Simulation summary

Crystal & Space group & System & Functional & Calculated E$_{gap}$ [eV] & experiment \\
\hline
VPtS3Te & P3m1 & - & r2SCAN-L & 0.00 & - \\
AuC$_{2}$Cs & P4$_{2}$/mmc, No. 131 & - & DFT-HSE06 & 2.83 & - \\
F$_{4}$FeLi & Cmmm, No. 65 & uniaxial [100] strain of +1.6%, laterally clamped & r2SCANh & 3.77 & - \\
2H delafossite copper(I) aluminate & - & (11$\bar{2}$0) in-plane biaxial strain of +1% & DFT (LDA) & 1.85 & - \\
BaScIn2 & P4/mmm & on the lattice of BaYIn2 & AM05 & 0.00 & - \\
La$_{3}$O$_{10}$Pd$_{4}$Y & Pm, No. 6 & - & DFT-r2SCAN & 1.49 & - \\
MgHgO2 & C2/c & - & DD-r2SCANH & 4.13 & - \\
CHf$_{4}$Mg$_{2}$N & P$\bar{3}$m1, No. 164 & - & HSE12s & 0.00 & - \\
Bi$_{2}$Cu$_{2}$O$_{2}$SSe & P4mm, No. 99 & -1.2% strain applied along the [001] axis & HSE06+D3(BJ) & 1.38 & unstrained BiCuOS0.5Se0.5 (alloy, P4/nmm): band gap 0.89 eV (infrared diffuse reflectance) \\
SnSi7Ge2 & Cm & - & HSE12 & 0.97 & - \\
C$_{2}$CrMoTaV & P4mm, No. 99 & +1% strain applied along the [110] axis & DFT-r2SCAN & 0.00 & - \\
Cd$_{2}$Hg$_{2}$SSe$_{2}$Te & Amm2, No. 38 & - & DFT-HSE06 & 0.33 & - \\
Ba2Pd2SiGe5 & Amm2 & - & HISS & 0.00 & - \\
AlGaInP$_{3}$ & Cc, No. 9 & - & SCAN+rVV10 & 1.86 & - \\
HgMoO$_{4}$ (mercury(II) molybdate) & C2/c, No. 15 & - & DFT-HSE06 & 3.57 & - \\
CsHPo & Amm2 & - & WC & 0.00 & - \\
BiFe$_{2}$NbO$_{6}$ & R3, No. 146 & - & N12-SX & 2.71 & - \\
AuC$_{2}$Ca & Amm2, No. 38 & - & HSE03 & 0.00 & - \\
BaNiF$_{6}$ (barium hexafluoronickelate(IV)) & R$\bar{3}$, No. 148 & - & GW (G0W0 from PBE) & 4.40 & - \\
OSc$_{2}$ & P6$_{3}$mc, No. 186 & - & DFT-r2SCAN & 0.00 & - \\
BaTiF$_{6}$ (barium hexafluorotitanate) & R$\bar{3}$m, No. 166 & uniaxial [11$\bar{2}$0] strain of +2.4%, laterally clamped & B3PW91 & 6.86 & - \\
ScCoC2 & Amm2 & - & N12-SX & 0.00 & - \\
GeBi4Te7 & P-3m1 & -1% biaxial strain in the (0001) plane & rVV10 & 0.45 & unstrained GeBi4Te7 (P-3m1): band gap 0.22 eV (0 K) \\
F$_{6}$PdSr & Fm$\bar{3}$m, No. 225 & - & HSE12s & 5.33 & - \\
Be2ZnHgS4 & P-42m & +0.5% biaxial strain in the (001) plane & DFT-r2SCAN & 2.32 & - \\
CuPt-ordered Ga$_{0.5}$Al$_{0.5}$As & - & - & DFT-HSE06 & 0.76 & - \\
YBi3O2S4 & Cm & - & DFT-HSE06 & 2.24 & - \\
NiB4 & R-3m & +2% biaxial strain in the (0001) plane & DFT-PBEsol & 0.00 & - \\
Si2GeSn & R3m & at 4 GPa & DFT-HSE06 & 0.38 & - \\
Ca$_{2}$CdNSb & P4/mmm, No. 123 & - & DFT-HSE06 & 0.00 & - \\
H$_{2}$La$_{2}$SSe & P$\bar{3}$m1, No. 164 & - & WC & 1.98 & - \\
ordered Ba$_{0.2}$Ca$_{0.8}$Te & C2/m, No. 12 & (001) in-plane biaxial strain of -4.5% & DFT-PBEsol & 0.95 & - \\